Calculated properties

Task: estimate the DFT (r2SCAN) result for NdVAsO (space group P4/nmm) (remark: 4f levels left out).
Answer: computed E$_{gap}$ 0.00 eV

Task: estimate the DFT (r2SCAN) result for orthorhombic Y$_2$Si (space group Pmma, orthorhombic).
Answer: density ρ 4.41 g cm⁻³, energy relative to competing phases 33 meV atom⁻¹, crystal binding energy relative to isolated atoms 4.97 eV per atom and N(E$_F$) 0.58 per eV per atom

Task: estimate the DFT (r2SCAN) result for Rb5ZnGeBr3 (space group P4/mmm).
Answer: density ρ 3.13 g cm⁻³, energy relative to competing phases 76 meV atom⁻¹, crystal binding energy relative to isolated atoms 2.50 eV per atom and N(E$_F$) 0.13 per eV per atom

Task: estimate the r2SCAN+rVV10 result for tetragonal Ti$_3$InBi (space group P4/nmm, tetragonal).
Answer: maximum magnetic moment on an individual atom 0.73 Bohr magnetons, magnetic polarization J 0.00 T, absolute DOS spin polarization at E$_F$ 0.00 % and energy of the lowest non-ferromagnetic order relative to the ferromagnetic state -17.5 meV per magnetic atom

Q: What does DFT (r2SCAN) give for Ag2AlBO4 (space group P21/c)?
A: The computed minimum vertical gap between the valence and conduction bands is 1.25 eV.

Task: estimate the DFT (r2SCAN) result for orthorhombic LaYO$_3$.
Answer: shear modulus 65 GPa and E-modulus 170 GPa

Q: What does DFT (r2SCAN) give for BaNiC (space group P4322) (remark: the magnetic order is undecided)?
A: The net magnetization is 0.06 μ_B/atom.

Experimentally, Ba2Mn(OH)6 (P21/c) has a volume of 11.10 Å³/atom (298 K, diffraction).
Q: What does r2SCAN+U give for monoclinic Ba$_2$Mn(OH)$_6$ (space group P2$_1$/c, monoclinic)?
A: The volume per atom is 11.0 A^3/atom.

Task: estimate the r2SCAN+rVV10 result for monoclinic La$_2$YRhO$_6$ (space group C2/c, monoclinic).
Answer: computed E$_{gap}$ 2.18 eV

Task: estimate the r2SCAN+rVV10 result for rhombohedral BiSiTe$_3$ (space group R$\bar{3}$, rhombohedral).
Answer: shear modulus 13 GPa and E-modulus 34 GPa

Task: estimate the DFT (r2SCAN) result for Ba2MoN2 (space group I4/m).
Answer: density ρ 5.67 g cm⁻³, energy relative to competing phases 232 meV atom⁻¹, crystal binding energy relative to isolated atoms 4.49 eV per atom and N(E$_F$) 0.25 per eV per atom

Q: What does r2SCAN+rVV10 give for Nb2OTe2 (space group P21/m) (remark: the magnetic order is undecided)?
A: The maximum magnetic moment on an individual atom is 0.09 Bohr magnetons, the magnetic polarization J is 0.01 T, the absolute DOS spin polarization at E$_F$ is 27 % and the energy of the lowest non-ferromagnetic order relative to the ferromagnetic state is 4 meV per magnetic atom.

Task: estimate the DFT (r2SCAN) result for Li4GeS4 (space group Pnma).
Answer: ΔH$_f$ -1.21 eV per atom

Task: estimate the DFT (r2SCAN) result for tetragonal Sc$_2$InN$_3$ (space group P4/nmm, tetragonal).
Answer: ΔH$_f$ -1.43 eV per atom

Task: estimate the DFT (r2SCAN) result for monoclinic Li$_2$Nb$_3$O$_3$ (space group C2/m, monoclinic).
Answer: computed E$_{gap}$ 0.00 eV

Q: What does DFT (r2SCAN) give for W3Sn2 (space group P21/m)?
A: The density ρ is 12.59 g cm⁻³, the energy relative to competing phases is 97 meV atom⁻¹, the crystal binding energy relative to isolated atoms is 5.99 eV per atom and the N(E$_F$) is 0.43 per eV per atom.

Q: What does DFT (r2SCAN) give for trigonal Mg$_2$Ga$_2$O$_3$ (space group P$\bar{3}$m1, trigonal)?
A: The volume per atom is 11.6 A^3/atom.

Q: What does r2SCAN+U+rVV10 give for monoclinic Ni$_2$Mo$_3$Cl$_{14}$ (space group C2/m, monoclinic)?
A: The ΔH$_f$ is -1.14 eV per atom.

Q: What does DFT (r2SCAN) give for the (21$\bar{3}$1) facet of rhombohedral Mn$_2$Cu$_3$Ga (space group R$\bar{3}$m, rhombohedral)?
A: The surface energy γ is 1.75 J m-2.

Task: estimate the DFT (r2SCAN) result for tetragonal SrAg$_2$S$_2$ (space group I4$_1$/amd, tetragonal).
Answer: shear modulus 18 GPa and E-modulus 46 GPa

Task: estimate the DFT (r2SCAN) result for hexagonal V$_3$GaC$_2$ (space group P6$_3$/mmc, hexagonal).
Answer: net magnetization 0.00 μ_B/atom

Q: What does DFT (r2SCAN) give for a (010) slab of Cs2RbK6P3 (space group Pmmn, #59)?
A: The surface energy γ is 0.31 J m-2.

Task: estimate the r2SCAN+rVV10 result for YZr2Te3 (space group Imm2).
Answer: density ρ 7.06 g cm⁻³, energy relative to competing phases 58 meV atom⁻¹ and N(E$_F$) 0.24 per eV per atom

Task: estimate the r2SCAN+U result for orthorhombic Ti$_2$VO$_6$ (space group Ima2, orthorhombic).
Answer: ΔH$_f$ -3.01 eV per atom

Task: estimate the DFT (r2SCAN) result for trigonal TiFeZn (space group P3m1, trigonal).
Answer: density ρ 6.67 g cm⁻³, energy relative to competing phases 36 meV atom⁻¹, crystal binding energy relative to isolated atoms 3.83 eV per atom and N(E$_F$) 0.58 per eV per atom

Q: What does DFT (r2SCAN) give for Ga3O4 (space group P63mc)?
A: The density ρ is 5.59 g cm⁻³, the energy relative to competing phases is 60 meV atom⁻¹ and the crystal binding energy relative to isolated atoms is 4.78 eV per atom.

Q: What does DFT (r2SCAN) give for the (10$\bar{1}$0) facet of hexagonal LiZnP (space group P6$_3$/mmc, hexagonal) (remark: perhaps lowered by a distortion)?
A: The surface energy γ is 0.52 J m-2.

Q: What does DFT (r2SCAN) give for monoclinic ordered Ba$_{0.5}$Sr$_{0.5}$I$_2$ (space group P2$_1$/m, monoclinic)?
A: The bulk modulus K is 18 GPa.

Task: estimate the r2SCAN+rVV10 result for Al2RhSe5 (space group P21/c).
Answer: density ρ 5.30 g cm⁻³, energy relative to competing phases 160 meV atom⁻¹, crystal binding energy relative to isolated atoms 4.01 eV per atom and N(E$_F$) 0.27 per eV per atom

Task: estimate the DFT (r2SCAN) result for orthorhombic BaCr$_2$Te$_4$ (space group Pmmn, orthorhombic).
Answer: ΔH$_f$ -0.91 eV per atom

Measurements on FePO4 (P3121) find a volume of 13.73 Å³/atom (diffraction).
Q: What does r2SCAN+U give for FePO4 (space group P-1)?
A: The volume per atom is 12.5 A^3/atom.

Task: estimate the DFT (r2SCAN) result for tetragonal TaMoO$_4$ (space group I4$_1$md, tetragonal).
Answer: net magnetization 0.00 μ_B/atom